First-principles data

formula, symmetry, system, method, remark, result, measured
Al6ZnAgHf4, No. 12, -, DFT (PBEsol), -, mean atomic volume 16.9 Å³/atom, -
germanium carbide, No. 187, -, DFT (r2SCAN), -, average DOS within approximately ±0.2 eV of the Fermi level 0.356 states/eV per atom; average Fermi velocity 10.48 10⁵ m/s; energy difference ΔE with respect to the Pm phase 877.7 meV per atom, -
GeSSe, -, "atomically thin sheet, isotropic in-plane strain of +2%", DFT (PBEsol), doubtful, CBM depth below vacuum 6.02 eV, -
gallium antimonide, -, -, PBE0, -, calculated E_gap 1.06 eV, "band gap = 0.81 eV (zincblende, 4 K)"
Sn2CuAg5, No. 25, under uniaxial strain of -1.5% in the [100] direction, DFT (r2SCAN), -, lattice parameter along the a axis 4.648 Å; b-axis length 5.943 Å; unit-cell parameter c 5.222 Å; crystal density 9.675 g/cc; average nearest-neighbor distance 2.873 Å; shortest Cu–neighbor distance in the first coordination shell 2.844 Å, -
TiSi2O6, No. 21, -, DFT (r2SCAN), -, enthalpy of formation -3.06 eV per atom, -
Al2GaInO6, No. 8, "+4.5% biaxial strain in (100), no Poisson relaxation", PBE+D3(BJ), doubtful, direction-averaged hole mass mh (harmonic mean) 3.329 m_e, -
CuAu-ordered InGaSb2, P-4m2, -, SevenNet-l3i5 (machine-learned potential), -, mean atomic volume 33.1 Å³/atom, -
thortveitite-type indium disilicate, -, at the lattice parameters of Y2Si2O7, DFT (PBE), -, calculated min. direct gap 2.129 eV, -
Ruddlesden-Popper Sr2ZrO4, I4/mmm, +2.4% biaxial strain in the (001) plane, revTPSS, -, calculated min. direct gap 3.219 eV, -
GaCuSTe, No. 160, under uniaxial strain of -2% in the [0001] direction, DFT (PBEsol), -, mean atomic volume 22.0 Å³/atom, -
cubic perovskite lead zirconate, -, -, DFT (r2SCAN), doubtful, direction-averaged hole mass mh (harmonic mean) 1.583 m_e, -
InAlGa2Y2N6, No. 1, under uniaxial strain of +0.75% in the [001] direction, DFT (LDA), -, maximum distance from Y to its first-shell neighbors 2.327 Å; average strain perpendicular to the loading direction -0.284 %, -
AlPt2Rh, No. 156, under 10 GPa, DFT (PBEsol), -, mean atomic volume 13.8 Å³/atom, -
wurtzite InSb, P63mc, -, DFT (LDA), -, S-wave velocity of the polycrystalline material 1.935 km/s; Debye temperature (elastic) 199.1 K, "InSb (F-43m): transverse speed of sound = 1.91 km/s (293 K), Debye temperature = 203 K (referred to 0 K)"
SnGe3Te4, No. 12, under uniaxial strain of -0.8% in the [001] direction, DFT (PBEsol), -, mean atomic volume 26.8 Å³/atom, -
bismuth triiodide, No. 162, -, PET-OMAD-S+D3(BJ) (machine-learned potential), -, c44 8.54 GPa; Voigt-Reuss-Hill Poisson ratio ν_VRH 0.289, -
W3V2TiN6, No. 44, under uniaxial strain of -3% in the [001] direction, DFT (PBE), -, mean atomic volume 9.5 Å³/atom, -
Ta2NbN3, Cm, -0.8% biaxial strain in the (001) plane, DFT (PBE), -, maximum distance from Ta to its first-shell neighbors 2.244 Å; lattice strain Δd/d0 of the (001) planes 0.472 %, -
Y4LaP5, No. 166, -, SevenNet-0 (machine-learned potential), -, enthalpy of formation -1.62 eV per atom, -
Ti3HfO8, No. 3, "(001) biaxial strain, ε = +1%", GFN1-xTB (tight binding), -, mean atomic volume 9.8 Å³/atom, -
Al7P2As5, No. 160, -, PET-OMat-S (machine-learned potential), -, G_Hill 41.37 GPa; isotropic Young's modulus in the Voigt–Reuss–Hill (VRH) scheme 104.0 GPa; c11 133.7 GPa; c12 43.64 GPa; c13 35.54 GPa; c33 143.6 GPa, -
Al3P2As, No. 156, applied [11-20]–[1-100] shear of +2.25%, DFT (PBEsol), -, calculated min. direct gap 2.247 eV, -
GeSiO4, No. 31, applied [001]–[100] shear of +3%, rigid-ion Morse (force field), -, strain energy Es 3.410 meV per atom; σ_shear 4.124 GPa, -